DFT results

compound & symmetry & system & functional & cell volume per atom [A^3/atom] & lab value \\
\hline
Mg$_3$ZnTe$_4$ & Cm & - & BEEF-vdW & 33.8 & - \\
Cs$_2$GeCl$_5$I & I4mm & -0.75% biaxial strain in the (110) plane & r²SCAN & 33.0 & - \\
La$_3$Tl$_3$S$_3$Te$_2$Se & Cm & - & PET-OMat-S (machine-learned potential) & 33.3 & - \\
YInS$_2$ & R3m & - & r²SCAN & 26.0 & - \\
Fe$_6$Co$_4$NiPd & C2/m & - & PET-OMat-S (machine-learned potential) & 11.9 & - \\
TaRh2 & Cmcm & - & PET-OMat-S (machine-learned potential) & 15.3 & - \\
CuGaSe2 & P-4m2 & - & HSE & 22.1 & CuGaSe2 (I-42d): volume = 21.76 Å³/atom (293 K, diffraction) \\
MgScZr & P3m1 & - & GGA-PBEsol & 22.8 & - \\